Calculated properties

Compound, Space group, Method, Remark, Cell volume per atom [A^3/atom], observed
MgCdSSe, P3m1, DFT (PBEsol), -, 25.3, -
HfMoAs4, Cm, DFT (PBEsol), -, 17.9, -
HfSnS4, Imma, DFT (r2SCAN), -, 23.5, -
LaNiBP, P4/nmm, DFT (r2SCAN), -, 16.6, -
AuCd, R-3m, PET-OMat-S (machine-learned potential), -, 19.6, AuCd (Pm-3m): volume 18.30 Å³/atom (diffraction)
TaWMo, I4mm, EAM (force field), -, 16.4, -
Al4NAs3, I-42m, DFT (PBE), -, 19.4, -
ZnCdSiGeO6, R3, DFT (PBEsol), -, 9.5, -
SrCaPt2Cd, Imm2, SevenNet-0 (machine-learned potential), -, 24.3, -
ordered Mg0.5Zn0.5O, P3m1, rigid-ion Morse (force field), -, 11.8, -
LiAsSe2, C2/m, DFT (PBEsol), -, 20.5, "LiAsSe2 (Cc): volume 21.74 Å³/atom (100 K, diffraction)"
ordered Ge0.5Si0.5O2, Pc, PBE+D3, -, 14.5, -
niobium oxide diiodide, C2, DFT-LDA, doubtful, 25.5, -
SnBiSbTe4, P21/m, DFT-LDA, -, 31.8, -
ordered Hf0.25Zr0.75S2, C222, DFT-LDA, -, 22.0, -
niobium dioxide, Fddd, DFT-LDA, -, 11.4, NbO2 (I41/a): volume 11.69 Å³/atom (diffraction)
SnGe3, R3m, DFT (r2SCAN), -, 25.9, -
Ba3SrZr4O12, Pm, rigid-ion Morse (force field), doubtful, 14.7, -
cubic scandium nitride, -, MACE-MPA-0+D3(BJ) (machine-learned potential), -, 11.2, volume 10.94 Å³/atom (diffraction)
LuOCl, P4/nmm, RPBE, -, 20.3, -
HfTi3Si3Ge, Pm, WC, -, 15.5, -
Bi2RuFeO6, R3, MACE-MPA-0 (machine-learned potential), -, 13.0, -
zinc-blende gallium nitride, -, SevenNet-l3i5+D3(BJ) (machine-learned potential), -, 11.5, GaN (P63mc): volume 11.52 Å³/atom (diffraction)
PbCdTe2, R3m, DFT-LDA, -, 35.4, -
ZrNb3N4, Pm-3m, SevenNet-0 (machine-learned potential), -, 11.4, -
BaNi2As2, C2/m, MACE-MPA-0 (machine-learned potential), -, 20.4, -
trigonal tellurium, -, DFT (PBE), -, 35.0, volume 33.77 Å³/atom (diffraction)
hexaindium heptasulfide, P21/m, DFT (PBEsol), -, 22.6, volume 22.86 Å³/atom (diffraction)
cubic strontium stannate, -, rigid-ion Morse (force field), -, 13.5, SrSnO3 (Pnma): volume 13.07 Å³/atom (diffraction)
YAl3N4, R-3m, DFT (PBEsol), -, 9.8, -
LiNO2, Imm2, DFT (PBE), -, 10.7, -
Sr2ZrTiO6, I4/m, PET-MAD-S 1.6 (machine-learned potential), -, 12.9, -